Calculated properties

FeP₂PdZr₄ [Pm, No. 6] / PET-OMat-S (machine-learned potential) / lowest zone-center optical phonon frequency (negative if imaginary) 101.5 1/cm
Hf₂PtRe [P4/mmm, No. 123] / optB88-vdW / electronic density of states near the Fermi level (within about 0.2 eV) 0.510 states/eV per atom / avg. Fermi velocity v_F 4.861 10⁵ m/s / Poisson's ratio from the Hill-averaged bulk and shear moduli 0.326 / polycrystalline longitudinal sound velocity 4.183 km/s / aggregate shear-wave velocity V_S 2.126 km/s / Debye temperature Θ_D from the average sound velocity 271.1 K
AlCuSe₂ [P4₂/m, No. 84] / PBEsol / Debye temperature Θ_D from the average sound velocity 140.6 K
CoPdSn₆ [R3̄, No. 148] / HSE12 / calculated bandgap 0.0 eV
Cl₆In₂KY [R3, No. 146], +4.5% [11̄00]/[0001] shear strain / PBEsol (remark: doubtful: two programs disagree under PBEsol) / electron band mass 1.59 mₑ
Ag₂CrFS₂ [P3̄m1, No. 164], ↑↑↓↓ spin order / GAM / largest local magnetic moment (spin contribution) 3.219 Bohr magnetons / total energy with respect to the solution started from parallel spins 87.06 meV per Cr atom
fluorite-type Al₂Pt [Fm3̄m, No. 225], ε_[111] = +2%, uniaxial / MACE-MPA-0 (machine-learned potential) / volume per atom 18 Å3/atom [lab value: unstrained Al2Pt (Fm-3m): volume 17.20 Å³/atom (diffraction)]
CoLaPtScZn₄ [Amm2, No. 38] / PBEsol / calculated bandgap 0.0 eV